First-principles data

- monoclinic CoPt3GeSi3 (Pm), -2.4% isotropic strain within the (010) plane: GGA-PBEsol volume per atom 14.0 Å3/atom
- tetragonal AgBGeO4 (I-4): PBEsol+D3(BJ) volume per atom 11.7 Å3/atom
- 18R-SnSe2 (R-3m), at 2 GPa: rev-vdW-DF2 volume per atom 24.7 Å3/atom; vs experiment: SnSe2 (P-3m1) at ambient pressure: volume 25.74 Å³/atom (diffraction)
- orthorhombic La2BiTe (Cmme), -0.75% isotropic strain within the (001) plane: PET-OMat-S (machine-learned potential) volume per atom 35.2 Å3/atom